Simulation summary

| compound | space group | system | functional | result | experimental value |
|---|---|---|---|---|---|
| tetragonal Ca₈Mn₅Ti₃O₂₄ | P4/mmm | - | r²SCAN+U | in-plane (ab) electron effective mass 0.27 m_0 | - |
| MnN | F-43m | - | r²SCAN | free-carrier plasma energy without interband screening 4.22 eV; lowest plasmon excitation energy 10.07 eV; total solar absorptance of an opaque surface 46 %; VLT (10 nm film) 32 %; average interband dielectric loss factor ε″ over the 800–2500 nm band 23 | - |
| triclinic Sr₂(HF₂)(PF₆)F₂ | P1̄ | - | HSE | calculated smallest valence-to-conduction band separation at the same k-point 8.94 eV; calculated electronic band gap E_g with SOC included 8.94 eV | - |
| tetragonal ScHfNb | P4/nmm | - | r²SCAN | plasma frequency 4.06 eV; square root of the mean-square Fermi velocity 3.81 ×10⁵ m/s; product of resistivity and mean free path 11.8 ×10⁻¹⁶ Ω m²; lowest Drude plasma frequency 1.95 eV; ω_p,max 4.78 eV; product of bulk resistivity and mean free path (ρ_0λ) along the optimal axis 8.61 ×10⁻¹⁶ Ω m² | - |
| orthorhombic YOS | Cmce | - | r²SCAN shifted to the HSE06 gap | calculated absorption onset relative to the band gap 0.98 eV; direct absorption edge (α = 10 μm⁻¹) 4.46 eV; direct absorption coefficient at 589 nm 0.00 per μm; photovoltaic efficiency limit of a 0.5 μm film from direct optical transitions 2.0 % | - |
| monoclinic Na₃Y(BO₃)₂ | P2₁/c | - | HSE | calculated smallest valence-to-conduction band separation at the same k-point 5.57 eV; calculated electronic band gap E_g with SOC included 5.57 eV | - |
| Ca2Pt4Si3As | P-4m2 | - | r²SCAN | N(E_F) 0.42 per eV per atom | - |
| monoclinic Ti₂Pd₃Au₄ | C2/m | - | r²SCAN | principal component of the electric field gradient at the titanium site -0.88 ×10²¹ V/m²; η_Q(Ti) 0.42; Ti quadrupolar coupling magnitude 5.27 MHz; highest pure quadrupole resonance frequency of titanium 1.11 MHz | - |
| triclinic Zn₄Al₃ | P1̄ | - | r²SCAN | optical dielectric constant (real part, 633 nm) -16; ε″(633 nm) 19 | - |
| tetragonal V₄WFe | P4/mmm | - | r²SCAN | plasma frequency 4.63 eV; square root of the mean-square Fermi velocity 3.97 ×10⁵ m/s; product of resistivity and mean free path 10.1 ×10⁻¹⁶ Ω m²; lowest Drude plasma frequency 2.98 eV; ω_p,max 5.27 eV; product of bulk resistivity and mean free path (ρ_0λ) along the optimal axis 7.76 ×10⁻¹⁶ Ω m² | - |
| monoclinic La₅Ir₂Ge₅ | C2/m | - | r²SCAN | λ at the reflectance dip 550 nm; R at the reflectance dip 43 % | - |
| cubic Y₁₂Co₆Pt | Im3̄ | - | r²SCAN | magnetic moment per atom 0.01 μ_B/atom | - |
| monoclinic CrSnO₄ | C2/m | - | r²SCAN+U | single-crystal elastic constant C44 138 GPa; single-crystal elastic constant C55 93.9 GPa; single-crystal elastic constant C66 39.6 GPa; single-crystal elastic constant C15 10.0 GPa; single-crystal elastic constant C25 -1.8 GPa; single-crystal elastic constant C35 2.1 GPa | - |
| tetragonal La₂Cu₄GaSn₃ | P4̄m2 | - | r²SCAN | V/N 20.6 Å³ per atom | - |
| orthorhombic CsNiScF₆ | Imma | - | r²SCAN+U | critical temperature for antiferromagnetic order 7.5 K; magnetic transition temperature from mean-field theory (MFT) 35 K; Weiss temperature θ_W -35 K; spin-wave bandwidth 9.2 meV; maximum magnon velocity 5.1 km/s; minimum spin-wave velocity 0.83 km/s | - |
| orthorhombic Ba₂AuSe | Cmcm | - | r²SCAN+rVV10 | single-crystal elastic constant C44 14.6 GPa; single-crystal elastic constant C55 30.0 GPa; single-crystal elastic constant C66 10.6 GPa | - |
| monoclinic BaAgSbSe₃ | C2/c | 121Sb Mössbauer resonance | r²SCAN+rVV10 | antimony isomer shift referenced to InSb -3.56 mm/s; Sb quadrupole coupling constant 9.81 mm/s; principal component of the electric field gradient at the antimony site -22.4 ×10²¹ V/m²; η_Q(Sb) 0.23 | - |
| tetragonal NbFe₂B₂ | I4/mmm | - | r²SCAN | 4d-projected local density of states at the Fermi level per eV per niobium atom 0.54; 3d-projected local density of states at the Fermi level per eV per iron atom 0.55; 2p-projected local density of states at the Fermi level per eV per boron atom 0.12 | - |
| tetragonal Mg₄ZnGa | P4/mmm | - | r²SCAN | shear modulus μ 19.8 GPa; Young's modulus E 52.3 GPa; Poisson ratio 0.32; calculated density 3.28 g/cc; bulk modulus of elasticity 47.9 GPa; universal anisotropy index A^U 2.6 | - |
| TiO2 | C2/m | - | r²SCAN | single-crystal elastic constant C46 -0.3 GPa | - |
| trigonal Li₃YBi₂ | P3̄m1 | - | HSE | calculated smallest valence-to-conduction band separation at the same k-point 1.11 eV; calculated electronic band gap E_g with SOC included 0.00 eV | - |
| TaW5 | C2/m | - | r²SCAN | ε_2^inter(3 eV) 20; ε_2^inter(5 eV) 19 | - |
| orthorhombic Fe₂Ni₃Rh | Cmmm | - | r²SCAN | plasma frequency 5.30 eV; square root of the mean-square Fermi velocity 4.44 ×10⁵ m/s; product of resistivity and mean free path 10.1 ×10⁻¹⁶ Ω m²; lowest Drude plasma frequency 4.90 eV; ω_p,max 5.75 eV; product of bulk resistivity and mean free path (ρ_0λ) along the optimal axis 8.27 ×10⁻¹⁶ Ω m² | - |
| monoclinic Ca₃Co₂O₆ | C2/c | - | HSE | calculated smallest valence-to-conduction band separation at the same k-point 2.67 eV | Ca3Co2O6 (R-3c): band gap = 1.35 eV (film, UV-visible absorption) |
| monoclinic Gd₃Cu₂Ge₄ | C2/m | - | r²SCAN | magnetization 1.40 T; electron spin polarisation at ε_F 23 % | - |
| monoclinic BaFe₂Se₃ | Pm | - | r²SCAN+rVV10 | single-crystal elastic constant C44 22.4 GPa; single-crystal elastic constant C55 9.6 GPa; single-crystal elastic constant C66 21.4 GPa; single-crystal elastic constant C15 2.9 GPa; single-crystal elastic constant C25 0.9 GPa; single-crystal elastic constant C35 -2.4 GPa | - |
| hexagonal KBe₃NiF₉ | P6̄c2 | - | HSE | maximum magnitude of the atomic-sphere moment μ(Ni) 1.78 μB | - |
| rhombohedral InAlCr₂O₆ | R3 | - | r²SCAN+U | shear modulus μ 111 GPa; Young's modulus E 286 GPa; Poisson ratio 0.29; calculated density 5.60 g/cc; bulk modulus of elasticity 222 GPa; universal anisotropy index A^U 0.06 | - |
| rhombohedral SrNi₂Cu | R3̄m | - | r²SCAN | ρλ along the worst axis 33.5 ×10⁻¹⁶ Ω m²; spin polarization of the current 30 % | - |
| Sr2Zn3Al | P-6m2 | - | r²SCAN | single-crystal elastic constant C11 79.6 GPa; single-crystal elastic constant C12 30.0 GPa; single-crystal elastic constant C13 29.6 GPa; single-crystal elastic constant C33 40.6 GPa; single-crystal elastic constant C44 24.4 GPa | - |
| orthorhombic DyNiIn₂ | Cmcm | - | r²SCAN | average Dy Bader charge 1.49 e; average Ni Bader charge -0.87 e; average In Bader charge -0.31 e | - |
| tetragonal Zr₃TiPd₂ | P4mm | - | r²SCAN | width of the photon-energy range with hyperbolic dispersion 0.00 eV; average interband dielectric loss factor ε″ over the 800–2500 nm band 39 | - |